Ge$_{7}$Si$_{6}$C$_{3}$ (R3m) (pressurized to 6 GPa) was studied in MACE-MPA-0 (machine-learned potential), where its volume equals 16.8 Å³/atom.
Fe$_{2}$Al$_{2}$Si (P$\bar{3}$m1) was studied in DFT-PBEsol, where its volume equals 12.9 Å³/atom.
Within SevenNet-l3i5+D3(BJ) (machine-learned potential), BiSeI (P21/m) is found to have a volume of 34.7 Å³/atom. When BiSeI (Pnma) is measured, the volume is 32.34 Å³/atom (293 K, diffraction).
ZrTe5 (Cmcm) was studied in r2SCAN+D3(BJ), where its volume equals 33.7 Å³/atom.
Within DFT-r2SCAN, MnGe$_{2}$O$_{5}$ (P$\bar{1}$) (remark: not the ground state) is found to have a volume of 10.7 Å³/atom.
Within PET-OMat-S (machine-learned potential), ordered Hf$_{0.2}$Zr$_{0.8}$N (I4/mmm) ((110) in-plane biaxial strain of +2.25%) is found to have a volume of 12.5 Å³/atom.
Fe$_{13}$Ni (Amm2) ((100) in-plane biaxial strain of +1.5%) was studied in DFT-PBEsol (remark: doubtful), where its volume equals 10.2 Å³/atom.
Fe$_{3}$Co$_{2}$Al$_{3}$ (R3m) was studied in EAM (force field), where its volume equals 12.7 Å³/atom.
Ni2CuAl6 (Immm) was studied in DFT-r2SCAN, where its volume equals 15.2 Å³/atom.
C$_{4}$H$_{6}$N$_{4}$O$_{3}$Se$_{2}$ (P$\bar{1}$) was studied in r2SCAN+D4, where its volume equals 11.2 Å³/atom.
PdCo2RhO6 (R3) (R3 order with 100% unlike pairs) was studied in CHGNet 0.3.0 (machine-learned potential), where its volume equals 10.5 Å³/atom.
Within rVV10, C$_{6}$H$_{11}$Cl$_{3}$O$_{2}$ (P2$_{1}$/c) (pressurized to 4 GPa) is found to have a volume of 8.5 Å³/atom. As measured, C6H11Cl3O2 (P21/c) at ambient pressure has a volume of 10.42 Å³/atom (223 K, diffraction).